Au2S (Pn-3m): theory against experiment

Lattice constant a: calculated: r2SCAN meta-GGA 5.276 Å; HSE06 hybrid DFT 5.304 Å; GGA-PBE 5.325 Å; GGA-PBEsol 5.236 Å | measured: 5.021 Å (diffraction); 5.02 Å (Cu2O type, metastable compound)
Volume: calculated: WC 24.18 Å³/atom; rSCAN 24.48 Å³/atom; GGA-PBEsol 23.92 Å³/atom; rev-vdW-DF2 24.68 Å³/atom; HSE06 hybrid DFT 24.87 Å³/atom; PET-OMAD-S+D3(BJ) (machine-learned potential) 23.15 Å³/atom; r2SCAN meta-GGA 24.48 Å³/atom; LAK 25.58 Å³/atom; r2SCAN+rVV10 24.12 Å³/atom; HSE06+D3 23.92 Å³/atom; PET-MAD-S 1.6 (machine-learned potential) 24.81 Å³/atom; PET-OMat-S (machine-learned potential) 25.02 Å³/atom; GGA-PBE 25.69 Å³/atom; HSEsol 24.04 Å³/atom | measured: 21.09 Å³/atom (diffraction)
Density: calculated: GGA-PBE 9.377 g/cm³; GGA-PBEsol 9.858 g/cm³; r2SCAN meta-GGA 9.62 g/cm³; HSE06+D3 9.86 g/cm³; HSEsol 9.8 g/cm³; r2SCAN+rVV10 9.78 g/cm³; rev-vdW-DF2 9.55 g/cm³; r2SCANh 9.62 g/cm³; HSE06 hybrid DFT 9.482 g/cm³ | measured: 11 g/cm³ (cubic, 298 K)
Bulk modulus: calculated: GGA-PBEsol 81.77 GPa; the RPA on the bulk modulus (on r2SCAN's orbitals) 80 GPa; r2SCAN meta-GGA 78 GPa; r2SCAN+rVV10 83 GPa; PET-MAD-S 1.6 (machine-learned potential) 69.4 GPa | measured: 16.4 GPa (cubic cuprite-type, powder, 300 K, diamond-anvil cell synchrotron XRD); 18.6 GPa (cubic cuprite-type, powder, 300 K, diamond-anvil cell synchrotron XRD)